Pt<sub>2</sub>SSe<sub>2</sub>Te (Cm, #8), neutral tellurium-site vacancy (VTe), simulation box of 36 atoms / DFT (PBEsol) / near-Fermi-level density of states (DOS, window half-width ≈ 0.4 eV) 0.313 states/eV per atom
wurtzite GaAs(10-10) slab (P6<sub>3</sub>mc, #186), film thickness 10.4 Å / PET-OMAD-S (machine-learned potential) / surface formation energy 0.56 J m⁻² [experiment: GaAs (zinc-blende, F-43m): surface energy = 0.86 J/m² ((110) face)]
Bi<sub>2</sub>Te<sub>3</sub> (R-3m, #166), 2D sheet, 3-layer slab / rVV10 / conduction band minimum below the vacuum level 4.59 eV [experiment: Bi2Te3 (R-3m): electron affinity = 5.2 eV]
Hf<sub>2</sub>CN (P4/mmm, #123), oxygen-for-nitrogen substitution (ON), substitution level 1/8 / r2SCAN meta-GGA / near-Fermi-level density of states (DOS, window half-width ≈ 0.4 eV) 0.214 states/eV per atom
MoRuP(10-10) slab (P-62m, #189), film thickness 15.7 Å / DFT (PBE) / workfunction 4.08 eV
ordered Zn<sub>0.75</sub>Cd<sub>0.25</sub>Cl<sub>2</sub> (R-3m, #166), neutral cadmium-on-zinc antisite defect (CdZn), simulation box of 24 atoms / HSE06@PBE / theoretical maximum gap around the Fermi energy 5.251 eV / theoretical energy of the lowest unoccupied state relative to the highest occupied state 5.251 eV
ordered Si<sub>1.5</sub>Ge<sub>0.5</sub>C (I-4m2, #119) / DFT (PBEsol) / near-Fermi-level density of states (DOS, window half-width ≈ 0.2 eV) 0.197 states/eV per atom
HfSeTe (P2/m, #10), 2D sheet, layer count 1 / PET-OMAD-S+D3(BJ) (machine-learned potential) / heat of formation -0.87 eV atom⁻¹
ordered Ge<sub>0.2</sub>Si<sub>0.8</sub> (C2/m, #12), bismuth-for-germanium substitution (BiGe), substitution level 1/6 / DFT (PBEsol) / substitution energy E<sub>sub</sub> 1.62 eV
MgCr<sub>2</sub>O<sub>4</sub> (I4<sub>1</sub>/amd, #141), neutral magnesium-site vacancy (VMg), simulation box of 28 atoms / DFT (PBEsol) / cell spin magnetic moment 0.002 Bohr magnetons / highest spin moment of any atom 2.590 Bohr magnetons
ordered InSe<sub>0.5</sub>S<sub>0.5</sub> (Pm, #6), 2D sheet, 2-layer slab / PBE+D3(BJ) / valence band maximum below the vacuum level 5.84 eV
TaSTe (R3m, #160), 2D sheet, 5-layer slab / PBE+D3(BJ) / energy of cleavage 0.65 J m⁻²
Y<sub>2</sub>InAlO<sub>6</sub> (R3, #146) / SevenNet-0 (machine-learned potential) / volume 12.5 Å3/atom
ordered CdSe<sub>0.5</sub>Te<sub>0.5</sub>(11-20) slab (P3m1, #156), film thickness 4.5 Å / DFT (PBE) / conduction band minimum below the vacuum level 3.56 eV
alpha-Sn(110) slab (Fd-3m, #227), 9.4 Å layer with hydrogen surface passivation / PBEsol+D3(BJ) / conduction band minimum below the vacuum level 4.09 eV
Bi<sub>2</sub>S<sub>3</sub> (C2/m, #12) / PBE+D3(BJ) / incompressibility 37 GPa [experiment: Bi2S3 (Pnma): bulk modulus = 36.6 GPa (pressure-volume equation of state)]
YB<sub>6</sub>(111) slab (Pm-3m, #221), film thickness 9.3 Å / r2SCAN meta-GGA / surface formation energy 1.39 J m⁻²
LiHS (Pmc2<sub>1</sub>, #26), manganese-for-lithium substitution (MnLi), with 12.5% manganese / DFT (PBE) / cell spin magnetic moment 4 Bohr magnetons / highest spin moment of any atom 3.545 Bohr magnetons
ordered W<sub>0.5</sub>Mo<sub>0.5</sub> (Cmmm, #65) / PW91 / near-Fermi-level density of states (DOS, window half-width ≈ 0.2 eV) 0.545 states/eV per atom
IrPt (P4/mmm, #123) / DFT (PBEsol) / ρλ figure of merit for c-axis transport 3.546 10⁻¹⁶ Ω m² / ΔH<sub>mix</sub> from the Fm-3m end members Pt and Ir 109.1 meV/atom
Mg<sub>4</sub>Sn<sub>2</sub>SiGeN<sub>8</sub> (P1, #1) / PET-OMat-S (machine-learned potential) / heat of formation -0.63 eV atom⁻¹
Fe2GeSi (P-6m2) / DFT (PBEsol) / a-axis length 4.866 Å / lattice parameter c 7.686 Å
orthorhombic RuB<sub>2</sub>(100) slab, film thickness 7.1 Å / r2SCAN meta-GGA / workfunction 4.87 eV
WAs2 (C2/m), (100) surface, 16.0 Å film / DFT (PBEsol) / near-Fermi-level density of states (DOS, window half-width ≈ 0.2 eV) 0.584 states/eV per atom